PtB (P63/mmc): calculated and measured properties

### Lattice constant c
| source | value | notes |
|---|---|---|
| lab | 4.058 Å | hexagonal |
| lab | 4.06 Å | anti-NiAs type |
| r²SCAN | 3.683 Å | calculated |
| GGA-PBEsol | 3.678 Å | calculated |

### Lattice constant a
| source | value | notes |
|---|---|---|
| lab | 3.36 Å | anti-NiAs type |
| lab | 3.358 Å | hexagonal |
| GGA-PBEsol | 3.69 Å | calculated |
| r²SCAN | 3.714 Å | calculated |

### Volume
| source | value | notes |
|---|---|---|
| lab | 9.91 Å³/atom | diffraction |
| r²SCAN | 11 Å³/atom | calculated |
| SOGGA | 10.74 Å³/atom | calculated |
| HISS | 10.78 Å³/atom | calculated |
| rev-vdW-DF2 | 11.11 Å³/atom | calculated |
| GGA-PBEsol | 10.84 Å³/atom | calculated |
| PBEsol+SOC | 10.84 Å³/atom | calculated |
| revTPSS | 10.83 Å³/atom | calculated |
| vdW-DF3-opt1 | 10.95 Å³/atom | calculated |
| GGA-PBE | 11.15 Å³/atom | calculated |
| PET-OMAD-S (machine-learned potential) | 10.94 Å³/atom | calculated |
| HSEsol | 10.7 Å³/atom | calculated |
| HSE | 10.88 Å³/atom | calculated |
| MACE-MPA-0 (machine-learned potential) | 10.89 Å³/atom | calculated |
| LDA | 10.71 Å³/atom | calculated |

### Density
| source | value | notes |
|---|---|---|
| lab | 17.253 g/cm³ | X-ray |
| GGA-PBEsol | 15.77 g/cm³ | calculated |
| GGA-PBE | 15.33 g/cm³ | calculated |
| r²SCAN | 15.54 g/cm³ | calculated |
| r2SCAN+rVV10 | 15.66 g/cm³ | calculated |